DFT results

Mo2NbN3 [P-6m2, hexagonal] was studied in PET-MAD-S 1.6 (machine-learned potential), where its VRH shear modulus G equals 180.9 GPa, its Hill-averaged Young's modulus equals 450.8 GPa, its configurational energy (P-3m1 ordering taken as zero) equals 2.621 meV/atom, its Hill-averaged Poisson ratio equals 0.246, its longitudinal sound velocity v_l (polycrystalline) equals 7.813 km/s and its speed of sound (shear waves, polycrystal) equals 4.535 km/s.

Within HSE06@PBE, Al6S7 [P21/m] is found to have a computed band-gap energy of 0.5 eV.

Within rev-vdW-DF2, a freestanding sheet of GeSb2Se4 (+2% uniaxial strain in its plane, at right angles to a shortest lattice vector, other dimensions held) is found to have an energy difference ΔE with respect to the unstrained lattice of 2.117 meV/atom and a 2D uniaxial stress σ (positive in tension) of 1.656 N/m.

Within LAK, SnCsClI2 [Pmmm, orthorhombic] (-1.5% uniaxial strain along [010], other dimensions held) is found to have a computed band-gap energy of 2.0 eV.

rutile NbO2 was studied in PW91, where its computed band-gap energy equals 0.0 eV. When NbO2 (I41/a) is measured, the band gap is 0.88 eV.

Within DFT-LDA, WTa2Si6 [C222, orthorhombic] is found to have a computed band-gap energy of 0.0 eV.

Fe2CoPt3Ni2 [Pmmm] was studied in EAM (force field), where its VRH shear modulus G equals 46.16 GPa, its Hill-averaged Young's modulus equals 128.3 GPa, its Hill-averaged Poisson ratio equals 0.390, its longitudinal sound velocity v_l (polycrystalline) equals 4.146 km/s, its speed of sound (shear waves, polycrystal) equals 1.764 km/s and its Debye temperature from elastic wave velocities equals 257.7 K.

Within GGA-PBEsol, VTaO5 [Pnma, orthorhombic] (-3.6% biaxial strain in the (001) plane) is found to have a volume per atom of 16 Å³/atom. In the lab, unstrained VTaO5 (Pnma) shows a volume of 16.19 Å³/atom (diffraction).

PdRu3Li3O8 [R-3m, rhombohedral] was studied in r²SCAN, where its formation energy per atom equals -1.3 eV atom⁻¹.

Within GGA-PBE, SnSi7 [Cm, monoclinic] is found to have a computed band-gap energy of 0.2 eV.

In2AsSb [P3m1] (+3% uniaxial strain along [0001], other dimensions held) was studied in HSE03, where its computed band-gap energy equals 0.0 eV. Experimentally, InAs0.50Sb0.50 (alloy, zinc blende, F-43m) has a band gap of 0.11 eV (film, 5 K, magneto-infrared transmission).

Within MACE-MPA-0 (machine-learned potential), Co2BaCN [Fmmm, orthorhombic] (-3% biaxial strain in the (001) plane) is found to have an energy difference ΔE with respect to the unstrained lattice of 32.10 meV/atom and a mean in-plane normal stress in the tension-positive convention of -10.66 GPa.

Ga2CuSiN4 [P-6m2, hexagonal] (+2.25% biaxial strain in the (0001) plane) was studied in RPBE, where its electronic density of states near the Fermi level (within about 0.2 eV) equals 0.194 states/eV per atom.

Zn3MgO4 [P3m1, trigonal] (+2.4% biaxial strain in the (0001) plane, other dimensions held) was studied in PBE0+D3(BJ), where its computed smallest direct gap equals 3.426 eV. Experiment gives Zn3MgO4 (alloy, P63mc) a band gap of 3.83 eV (film, optical absorption).

Within GGA-PBE, Hg2SeTe [P-4m2] (-1.5% uniaxial strain along [001]) is found to have an average strain perpendicular to the loading direction of 0.630 %.

2H-GaCuO2 [P6_3/mmc, hexagonal] (+3% biaxial strain in the (0001) plane, other dimensions held) was studied in r2SCAN+D3(BJ), where its m_e* equals 0.48 mₑ.

Within DFT-LDA, ZnHgS2 [P3m1, trigonal] (remark: without LO-TO splitting) is found to have a highest Γ-point phonon frequency of 346 cm^-1.

Within PET-OMAD-S (machine-learned potential), Hf4Se3S5 [P3m1] (remark: doubtful: it includes the strain energy of another functional's geometry) is found to have a formation energy per atom of -1.5 eV atom⁻¹.

Sn2CoMn [Fm-3m, cubic] (-1.6% biaxial strain in the (111) plane) was studied in WC (remark: not the ground state), where its electronic density of states near the Fermi level (within about 0.2 eV) equals 1.131 states/eV per atom, its mean Fermi velocity ⟨v_F⟩ equals 2.532 10⁵ m/s, its DOS spin polarization near E_F equals -54.87 % and its max. atomic spin moment m_s equals 2.680 Bohr magnetons.

TiHfSr2O6 [I4/m, tetragonal] was studied in r²SCAN (remark: doubtful), where its directionally averaged hole effective mass (harmonic mean) equals 2.027 mₑ.

Within r²SCAN, HfVS4 [P21/c] is found to have an electronic density of states near the Fermi level (within about 0.4 eV) of 0.369 states/eV per atom, a DOS spin polarization near E_F of 91.71 % and a max. atomic spin moment m_s of 1.222 Bohr magnetons.

fcc Ir was studied in DFT-LDA, where its electronic density of states near the Fermi level (within about 0.2 eV) equals 0.884 states/eV per atom and its mean Fermi velocity ⟨v_F⟩ equals 8.159 10⁵ m/s.

SnZrBa2O6 [P4/mmm, tetragonal] was studied in GGA-PBE, where its lowest zone-center optical phonon frequency (negative if imaginary) equals 83.54 cm^-1.

Within HSE, a freestanding sheet of Mo3TiS6Se2 (+1% biaxial strain in its plane) (remark: doubtful: the step to a band edge, which was taken from another method's bands, may not hold here) is found to have a computed band-gap energy of 0.4 eV.

TiGe3O8 [Pmmm, orthorhombic] was studied in HSE, where its computed smallest direct gap equals 2.833 eV.

MoW2N3 [P-6m2, hexagonal] was studied in SevenNet-l3i5 (machine-learned potential), where its lowest zone-center optical phonon frequency (negative if imaginary) equals 58.85 cm^-1.

Sn3ZrS6Te2 [Cm, monoclinic] was studied in GGA-PBE, where its computed band-gap energy equals 0.0 eV.

Within MACE-MPA-0 (machine-learned potential), PdTiGe [P-62m, hexagonal] is found to have a volume per atom of 16 Å³/atom. As measured, it has a volume of 15.52 Å³/atom (293 K, diffraction).

PbZn2GeO6 [R3, rhombohedral] was studied in GGA-PBE (remark: doubtful: the gap is so narrow that the bands may be inverted), where its directionally averaged hole effective mass (harmonic mean) equals 2.205 mₑ.

Within GGA-PBE, MoCrO4 [Cmm2] (+2% uniaxial strain along [100]) is found to have a magnetization M of 0.0 μB/atom.

Within r²SCAN, HfO2 [Pca21] (at 2.5 GPa) is found to have a directionally averaged hole effective mass (harmonic mean) of 1.913 mₑ.

Co4ZrSrGe4 [C2/m, monoclinic] (+1.5% biaxial strain in the (010) plane) was studied in GGA-PBEsol, where its electronic density of states near the Fermi level (within about 0.2 eV) equals 0.656 states/eV per atom, its energy difference ΔE with respect to the unstrained lattice equals 4.413 meV/atom and its mean in-plane normal stress in the tension-positive convention equals 3.128 GPa.